Calculated properties

r²SCAN predicts that CsPN2 [Fd-3m, cubic] (remark: doubtful) has a m_h* (harmonic average over directions) of 0.699 m_0.
TM predicts that B3Al2As4Sb [R3m, rhombohedral] has a m_h* (harmonic average over directions) of 0.307 m_0.
mTASK gives Cu2ZnSiSe2Te2 [Fmm2, orthorhombic] a m_h* (harmonic average over directions) of 0.342 m_0.
GGA-PBEsol gives ordered Ba0.8Ca0.2Te [R-3m, rhombohedral] a m_h* (harmonic average over directions) of 0.417 m_0, a modulus of rigidity (Hill average) of 18.56 GPa, a VRH Young's modulus of 47.00 GPa, an elastic constant C11 of 56.03 GPa and an elastic constant C12 of 18.30 GPa.
BEEF-vdW gives LaSbAs2O8 [I-4, tetragonal] a m_h* (harmonic average over directions) of 1.101 m_0.
r²SCAN predicts that CaSrNF [R3m] (remark: doubtful) has a m_h* (harmonic average over directions) of 4.129 m_0.
r²SCAN gives K3Pr2YS6 [C2/m, monoclinic] a m_h* (harmonic average over directions) of 1.090 m_0 and a largest atomic spin magnetic moment of 1.877 μB.
DFT-LDA predicts that CsScS2 [C2/c, monoclinic] has a m_h* (harmonic average over directions) of 1.460 m_0.
r2SCAN+D4 gives RbBe2F5 [C2, monoclinic] (remark: doubtful) a m_h* (harmonic average over directions) of 4.696 m_0.
HSE gives Zn5NiO6 [C2/m, monoclinic] a m_h* (harmonic average over directions) of 0.933 m_0 and a largest atomic spin magnetic moment of 1.733 μB.
r2SCAN+D3(BJ) gives Ba3GeS3O2 [Cmm2, orthorhombic] (remark: doubtful) a m_h* (harmonic average over directions) of 0.728 m_0.
r²SCAN gives Ag2InAlSeS3 [P1, triclinic] a m_h* (harmonic average over directions) of 0.615 m_0.
GGA-PBEsol predicts that BeCd4S2Se3 [R3m, rhombohedral] has a m_h* (harmonic average over directions) of 0.258 m_0, a modulus of rigidity (Hill average) of 9.88 GPa, a VRH Young's modulus of 28.03 GPa, an elastic constant C11 of 63.41 GPa and an elastic constant C12 of 54.56 GPa.
rVV10 predicts that Bi4Sb2Se3 [P-3m1, trigonal] has a m_h* (harmonic average over directions) of 0.153 m_0, a modulus of rigidity (Hill average) of 25.35 GPa, a VRH Young's modulus of 63.47 GPa, an elastic constant C11 of 85.60 GPa and an elastic constant C12 of 23.90 GPa.
HLE16 gives Sr2ZnO2I2 [C2/m] a m_h* (harmonic average over directions) of 1.552 m_0.
r²SCAN gives Cd2Zn3S3Te2 [Cm] a m_h* (harmonic average over directions) of 0.463 m_0.
r²SCAN predicts that Na3TaS4 (sodium tetrathiotantalate) [P-43m, cubic] (remark: doubtful) has a m_h* (harmonic average over directions) of 4.446 m_0.
GGA-PBEsol predicts that YPdAs [F-43m] has a m_h* (harmonic average over directions) of 0.103 m_0, a modulus of rigidity (Hill average) of 40.18 GPa, a VRH Young's modulus of 107.1 GPa, an elastic constant C11 of 149.5 GPa and an elastic constant C12 of 84.82 GPa.
GGA-PBEsol predicts that LiZrIrSn [F-43m, cubic] has a m_h* (harmonic average over directions) of 0.656 m_0, a modulus of rigidity (Hill average) of 78.44 GPa, a VRH Young's modulus of 200.7 GPa, an elastic constant C11 of 219.6 GPa and an elastic constant C12 of 117.5 GPa.
GGA-PBEsol predicts that CuHg2BS4 [I-4, tetragonal] (remark: doubtful: the gap is so narrow that the bands may be inverted) has a m_h* (harmonic average over directions) of 0.165 m_0.
GGA-PBEsol gives Al4N3P [Cm, monoclinic] (remark: doubtful: the gap is so narrow that the bands may be inverted) a m_h* (harmonic average over directions) of 0.388 m_0.
r²SCAN predicts that SrPbSb2O4Cl2 [Amm2, orthorhombic] has a m_h* (harmonic average over directions) of 3.298 m_0.
AK13 predicts that ZnHfO3 [R-3, rhombohedral] (remark: doubtful) has a m_h* (harmonic average over directions) of 1.815 m_0.
r²SCAN predicts that In2ZrF6 [P-3m1, trigonal] (remark: doubtful) has a m_h* (harmonic average over directions) of 2.910 m_0.
GGA-PBEsol gives Ga3BP4 [P-4m2, tetragonal] a m_h* (harmonic average over directions) of 0.231 m_0, a modulus of rigidity (Hill average) of 63.45 GPa, a VRH Young's modulus of 156.8 GPa, an elastic constant C11 of 187.7 GPa and an elastic constant C12 of 36.20 GPa.
rev-vdW-DF2 gives K2Li2HfSe4 [C2/m, monoclinic] (remark: doubtful) a m_h* (harmonic average over directions) of 0.542 m_0.
r²SCAN predicts that BiTeF [P6_3mc, hexagonal] has a m_h* (harmonic average over directions) of 0.530 m_0.
MS2 predicts that Na2LaBiTe2S2 [P2/m] (remark: doubtful) has a m_h* (harmonic average over directions) of 0.500 m_0.
rVV10 gives HfZr2S4Se2 [Cm, monoclinic] a m_h* (harmonic average over directions) of 0.624 m_0, a modulus of rigidity (Hill average) of 23.53 GPa, a VRH Young's modulus of 58.34 GPa, a maximum zone-centre vibrational frequency of the computational cell of 298.7 1/cm, a formation energy referenced to the P31m phases of Hf3S4Se2 and Zr3S4Se2 of 0.301 meV atom⁻¹ and a ν_H of 0.239.
GGA-PBEsol predicts that MgZn3STeSe2 [Pmm2, orthorhombic] (remark: doubtful) has a m_h* (harmonic average over directions) of 0.550 m_0.
HSE predicts that BaCd3Sn2O8 [Pm, monoclinic] (remark: doubtful) has a m_h* (harmonic average over directions) of 2.439 m_0.
r2SCAN+D3(BJ) gives CaAgSb [F-43m, cubic] (remark: doubtful: the gap is so narrow that the bands may be inverted) a m_h* (harmonic average over directions) of 0.094 m_0. As measured, CaAgSb (Pnma) has a hole mass of 0.5 m_e (polycrystal, 323 K, Seebeck and Hall data).